Simulation summary

BaAl2 [Fd-3m] by DFT-r2SCAN => volume per atom 25.6 Å³/atom
ordered AuI0.5Br0.5 [P-421m] by r²SCAN+rVV10 => volume per atom 29.5 Å³/atom
Cu2S [C2/c] by DFT-r2SCAN => volume per atom 16.3 Å³/atom [experimental value: Cu2S (P43212): volume = 15.02 Å³/atom (diffraction)]
Ta2AlC MAX phase [P63/mmc], spin polarisation off by DFT-r2SCAN => volume per atom 14.3 Å³/atom
LaCrO4Cl [C2/m] by DFT-r2SCAN => volume per atom 18.2 Å³/atom
β-GaS [P63/mmc] by DFT-r2SCAN => volume per atom 22.6 Å³/atom [experimental value: volume = 21.57 Å³/atom (diffraction)]
SrPtGe [Pnma] by DFT-PBE => volume per atom 22.1 Å³/atom
GaAsO3 [Pnma] by r²SCAN+rVV10 => volume per atom 10.5 Å³/atom
Rb2AgF5 [F222] by DFT-r2SCAN => volume per atom 19.3 Å³/atom
Li3Ca2Ni3N3 [P-62m] by DFT-r2SCAN => volume per atom 14.6 Å³/atom
Th3Mn2Co2Si4 [Immm] by DFT-r2SCAN => volume per atom 18.8 Å³/atom
NbSe2 [P63/mmc] by DFT (LDA) => volume per atom 20.1 Å³/atom [experimental value: volume = 21.44 Å³/atom (diffraction)]
NaMnGe2O6 [C2/c] by r²SCAN+U+rVV10 => volume per atom 11.4 Å³/atom
AsN3S20Cl4 [P1] by r²SCAN+D4 => volume per atom 27.6 Å³/atom
CdHfF6 [Fm-3m] by DFT-r2SCAN => volume per atom 18.8 Å³/atom
Li2CrVO4 [R-3m] by r²SCAN+U => volume per atom 8.8 Å³/atom
V2CoB2 [Immm] by DFT-r2SCAN => volume per atom 9.2 Å³/atom
LiI [F-43m] by DFT-HSE06 => volume per atom 43.6 Å³/atom [experimental value: LiI (Fm-3m): volume = 27.00 Å³/atom (diffraction)]
LuAg2In [Fm-3m] by DFT-r2SCAN => volume per atom 20.2 Å³/atom
EuSO4·H2O [P1] by DFT-r2SCAN => volume per atom 11.9 Å³/atom
Ni2Si [I4/mmm] by DFT-r2SCAN => volume per atom 12.2 Å³/atom [experimental value: Ni2Si (P63/mmc): volume = 10.51 Å³/atom (diffraction)]
SiClF3 [R3m] by DFT-r2SCAN => volume per atom 21.5 Å³/atom
V2NiC2 [I4/mmm] by DFT-r2SCAN => volume per atom 9.6 Å³/atom
Bi2Ni5O12 [C2/m] by r²SCAN+rVV10 => volume per atom 11.4 Å³/atom
TlCuTiTe3 [P21/m] by DFT-r2SCAN => volume per atom 27.9 Å³/atom
ReFeAl4 [F222] by DFT-r2SCAN => volume per atom 13.8 Å³/atom
SmSbTe [P4/nmm] by r²SCAN+rVV10 => volume per atom 28.8 Å³/atom
ThOs2SiC [Cmcm] by DFT-r2SCAN => volume per atom 15.9 Å³/atom
Mg2Cd2SeS3 [P-4m2] by DFT-r2SCAN => volume per atom 24.8 Å³/atom
CuMnF5 [P-1] by r²SCAN+U => volume per atom 12.7 Å³/atom
Rh12As7 [P-6] by DFT-PBE => volume per atom 14.8 Å³/atom
NH4VCl3 [P-3] by r²SCAN+rVV10 => volume per atom 13.8 Å³/atom